First-principles data

Task: estimate the vdW-DF-cx result for K2SO4 (potassium sulphate) (space group Pnma) (remark: without LO-TO splitting).
Answer: ω_max(Γ) 1123 cm⁻¹
In experiments on K2SO4 (Pnma), the highest zone-centre phonon is 1146 cm⁻¹ (powder, Raman).

Q: What does r2SCANh give for 1T-PtS2 (space group P-3m1) (remark: without LO-TO splitting)?
A: The ω_max(Γ) is 347 cm⁻¹.
Experiment gives PtS2 (P-3m1) a highest zone-centre phonon of 343 cm⁻¹ (film, Raman).